First-principles data

tetragonal Nb2RuB2 (niobium ruthenium boride) (space group No. 128) | r2SCAN, from the optical spectrum | conduction-electron plasma energy 3.10 eV
rhombohedral BCl12Sc7 (space group No. 146) | r²SCAN | V/N 22.1 Å³/atom [lab value: BCl12Sc7 (R-3): volume 21.75 Å³/atom (diffraction)]
orthorhombic NbRhSi (niobium rhodium silicide) (space group No. 62), (111)-oriented surface | r²SCAN | work function 4.46 eV
O2V(M1) (space group No. 14) | r2SCAN+U with the gap of HSE06, with independent particles | film extinction coefficient at 193 nm 1.50 | n_film(193 nm) 1.91